Simulation summary

NaAsS<sub>2</sub> (space group #166), cell parameters taken from NaAsSe<sub>2</sub> / HSE06 / theoretical min. direct gap 2.211 eV [observed: unstrained NaAsS2 (P21/c): band gap = 2.23 eV]
NaZnP (space group P4/nmm) / r2SCANh / theoretical min. direct gap 1.831 eV
Mg<sub>3</sub>S<sub>2</sub>Se (space group #160) / SOGGA11-X / theoretical min. direct gap 5.785 eV
Fr2LuInI6 (space group Fm-3m) / HSE06 / theoretical min. direct gap 3.301 eV
Cd2Zn3Se3Te2 (space group R3m), -0.5% biaxial strain in the (11-20) plane / HSE06 / theoretical min. direct gap 0.927 eV / strain energy per atom 0.386 meV per atom / average in-plane stress (tensile positive) -0.453 GPa
PbSnSSe (space group #160) / HSE06 / theoretical min. direct gap 0.306 eV
magnesium zinc tin antimonide MgZnSn<sub>2</sub>Sb<sub>4</sub> (space group #82), at p = 4.5 GPa / PBEsol / theoretical min. direct gap 0.350 eV
sodium gallium selenide NaGaSe<sub>2</sub> (space group #122) / DD-r2SCANH / theoretical min. direct gap 3.498 eV
lanthanum lead titanium oxide La<sub>2</sub>PbTiO<sub>6</sub> (space group #148) / PBEsol / theoretical min. direct gap 2.087 eV
lithium vanadium selenide Li<sub>3</sub>VSe<sub>4</sub> (space group #215) / rSCAN / theoretical min. direct gap 1.941 eV
LiSb<sub>3</sub>O<sub>4</sub>I<sub>2</sub> (space group #38) / r2SCAN / theoretical min. direct gap 2.290 eV
gallium aluminum arsenide Ga<sub>2</sub>AlAs<sub>3</sub> (space group #156) / DD-PBE0 / theoretical min. direct gap 1.219 eV
hafnium vanadium tungsten oxide HfV<sub>2</sub>WO<sub>10</sub> (space group #75) / r2SCAN0 / theoretical min. direct gap 3.696 eV
Au<sub>2</sub>HgSnTeSe<sub>3</sub> (space group #8) / HSE06 (remark: doubtful) / theoretical min. direct gap 0.229 eV
Ga<sub>4</sub>Al<sub>4</sub>TeSe<sub>7</sub> (space group #156), +2% uniaxial strain parallel to [11-20] / HSE06+D3(BJ) / theoretical min. direct gap 1.754 eV / strain energy per atom 2.724 meV per atom / axial stress under uniaxial loading (tensile positive) 1.752 GPa
barium telluride BaTe (space group #194) / HSE06 / theoretical min. direct gap 2.378 eV
Cs<sub>6</sub>Te<sub>2</sub>SeS (space group #143) / HSE06 / theoretical min. direct gap 2.715 eV
tetragonal GeO<sub>2</sub> / HSE06 / theoretical min. direct gap 3.820 eV / total-energy difference E − E_Pa-3 -249.3 meV per atom [observed: band gap = 4.68 eV (rutile, 10 K, optical absorption)]
hafnium tin sulfide HfSnS<sub>4</sub> (space group #82) / HSE06 / theoretical min. direct gap 2.702 eV
lead zinc sulfide Pb<sub>3</sub>Zn<sub>2</sub>S<sub>5</sub> (space group #166) / rev-vdW-DF2 / theoretical min. direct gap 0.680 eV
PbSb<sub>2</sub>S<sub>4</sub> (space group #166) / HLE17 / theoretical min. direct gap 1.094 eV [observed: PbSb2S4 (zinkenite, F5_6 orthorhombic, Pnma): band gap = 1.13 eV (300 K, photoconductivity spectra)]
indium gallium aluminum nitride InGa<sub>3</sub>Al<sub>2</sub>N<sub>6</sub> (space group #25) / HSE06 / theoretical min. direct gap 2.681 eV
calcium magnesium indium nitride CaMg<sub>2</sub>In<sub>2</sub>N<sub>4</sub> (space group #8) / PBEsol / theoretical min. direct gap 0.657 eV
In<sub>2</sub>Al<sub>3</sub>P<sub>4</sub>Sb (space group #160), (11-20) in-plane biaxial strain of +2%, no out-of-plane cell relaxation / PBEsol / theoretical min. direct gap 0.212 eV